DFT results

Pb$_{2}$ZrGeO$_{6}$ in Amm2 (-2.4% biaxial strain in the (100) plane) was studied in HSE06, where its computed band gap E$_{g}$ equals 3.4 eV.
Within PBE, ordered Ga$_{0.5}$Al$_{0.5}$P in P3m1 (+1.5% uniaxial strain along [11-20]) is found to have a mean strain normal to the load axis of -0.342 %.
Within PBEsol, B$_{7}$N$_{4}$P$_{3}$ in R3m (-0.75% biaxial strain in the (0001) plane) is found to have a volume per atom of 8 Å3/atom.
Within PBEsol, SnGeSi$_{2}$O$_{8}$ in Pm is found to have a mean electronic dielectric constant ε$_{∞}$ of 4.052.
NiNaF$_{3}$ in Pm-3m was studied in MACE-MPA-0 (machine-learned potential), where its longitudinal sound speed in the polycrystalline material equals 6.239 km/s, its v$_{t}$ (polycrystal) equals 3.338 km/s and its Debye temperature (elastic) equals 474.9 K.
InGaSSe in P3m1 (+1.5% biaxial strain in the (0001) plane) was studied in HSE06@PBE, where its computed band gap E$_{g}$ equals 1.1 eV.
Within r2SCAN, BAlP$_{2}$ in P-4m2 is found to have a computed band gap E$_{g}$ of 0.9 eV.
Within PBE+D3(BJ), TiF$_{2}$Br$_{2}$ in Cmmm (-0.8% biaxial strain in the (010) plane) is found to have a lattice parameter a of 3.880 Å, a length of lattice vector b of 16.09 Å, a unit-cell edge length c of 3.875 Å, a ρ of 3.372 g/cm3, an average nearest-neighbor distance ⟨d$_{NN}$⟩ of 2.125 Å and a smallest first-neighbour distance of titanium of 1.938 Å.
Within PBE, IrCo2Pt in C2/m is found to have a near-Fermi-level density of states (DOS, window half-width ≈ 0.2 eV) of 1.182 states/eV per atom, an average electron speed at the Fermi level of 3.240 10⁵ m/s, a spin polarization near the Fermi level of -35.01 % and a largest on-site spin moment of 1.864 μ_B.
Within r2SCAN, TiNbMoSi$_{6}$ in P2 (+2.25% biaxial strain in the (001) plane, other dimensions held) is found to have an average nearest-neighbor distance ⟨d$_{NN}$⟩ of 2.583 Å, a smallest first-neighbour distance of titanium of 2.612 Å and a maximum first-shell Ti–neighbour separation r$_{max}$ of 2.873 Å.
YCrO4 in I41/a was studied in SCAN, where its net magnetization equals 0.2 μB/atom.
ordered Sn$_{0.25}$Ge$_{0.75}$Se in Pm (+2% uniaxial strain along [100]) was studied in LDA (remark: doubtful), where its direction-averaged hole mass m$_{h}$ (harmonic mean) equals 0.360 m_0.
CdZnSSe in P3m1 (+3% biaxial strain in the (11-20) plane, other dimensions held) was studied in r2SCAN, where its direction-averaged hole mass m$_{h}$ (harmonic mean) equals 0.382 m_0 and its avg. in-plane stress (+ = tension) equals 3.877 GPa.
Within PBEsol, Pt$_{7}$Ni in P2/m (-1% biaxial strain in the (001) plane) is found to have a volume per atom of 14 Å3/atom.
Within LDA, In4Sb3P in P-43m (+1.5% uniaxial strain along [110], other dimensions held) is found to have a total energy per atom referenced to zero strain of 1.817 meV atom⁻¹ and a uniaxial tensile stress (negative in compression) of 1.255 GPa.
Within PBEsol, TiSiC$_{2}$ in R3m is found to have an E$_{form}$ of -0.1 eV/atom.
CuPt-ordered In2PAs in R3m was studied in PBE, where its volume per atom equals 28 Å3/atom.
Within HSE06@PBE, ordered Sn$_{0.25}$Si$_{0.75}$ in C2/m is found to have a computed min. direct gap of 1.090 eV.
Sc$_{2}$Ru$_{3}$Cu$_{3}$C$_{2}$ in P-4m2 was studied in PET-OMat-S (machine-learned potential), where its lowest q = 0 optical phonon frequency ν$_{opt}$ (minus sign if imaginary) equals 53.26 cm⁻¹.
MgY$_{2}$Te$_{4}$ in P-6m2 (+2% biaxial strain in the (0001) plane, other dimensions held) was studied in PBE, where its m$_{e}$* equals 1.10 m_0.
Within rev-vdW-DF2, WMoSTe$_{3}$ in P3m1 (remark: doubtful: the gap is so narrow that the bands may be inverted) is found to have a direction-averaged hole mass m$_{h}$ (harmonic mean) of 1.193 m_0.
CsLiTeO$_{4}$ in I-4 was studied in r2SCAN, where its direction-averaged hole mass m$_{h}$ (harmonic mean) equals 2.696 m_0.
HfSn$_{3}$O$_{6}$ in P4/mmm was studied in PBEsol, where its computed min. direct gap equals 1.756 eV.
ordered Hf$_{0.5}$Zr$_{0.5}$O$_{2}$ in Pc (+1.6% biaxial strain in the (001) plane) was studied in r2SCAN, where its lattice parameter a equals 5.149 Å, its length of lattice vector b equals 5.124 Å, its unit-cell edge length c equals 5.198 Å, its ρ equals 8.081 g/cm3, its average nearest-neighbor distance ⟨d$_{NN}$⟩ equals 2.078 Å and its smallest first-neighbour distance of zirconium equals 2.053 Å.
Within r2SCAN, SiC$_{3}$ in Pmm2 (at 4 GPa) is found to have a near-Fermi-level density of states (DOS, window half-width ≈ 0.2 eV) of 0.048 states/eV per atom.
InGa$_{2}$Al$_{3}$N$_{6}$ in Cm (+1% uniaxial strain along [001], other dimensions held) was studied in PBEsol, where its computed min. direct gap equals 1.887 eV.
When AlP (F-43m) is measured, the smallest direct gap is 3.6 eV (298 K). Within HSE06, wurtzite AlP in P63mc is found to have a computed min. direct gap of 3.244 eV.
Experimentally, Ta (Im-3m) has a volume of 18.06 Å³/atom (diffraction). tantalum in Im-3m was studied in LDA, where its volume per atom equals 17 Å3/atom.
Within PBEsol, a sheet of Hf2ZrS6 is found to have a lattice parameter a of 3.606 Å, a length of lattice vector b of 18.73 Å, an average nearest-neighbor distance ⟨d$_{NN}$⟩ of 2.528 Å, a height difference Δz between the highest and lowest atoms of 2.899 Å, a smallest first-neighbour distance of zirconium of 2.546 Å and a maximum first-shell Zr–neighbour separation r$_{max}$ of 2.552 Å.
Within LDA, CdZnO2 in P-4m2 (+1.5% uniaxial strain along [100]) is found to have a volume per atom of 13 Å3/atom.
As measured, Si (Fd-3m) has a highest zone-centre phonon of 520 cm⁻¹ (diamond cubic, single crystal, micro-Raman). diamond cubic silicon in Fd-3m was studied in MACE-MPA-0 (machine-learned potential) (remark: without LO-TO splitting), where its highest Γ-point phonon frequency equals 424 cm⁻¹.
LiCrTe$_{2}$ in P-3m1 was studied in HSE03, where its net magnetization equals 0.8 μB/atom.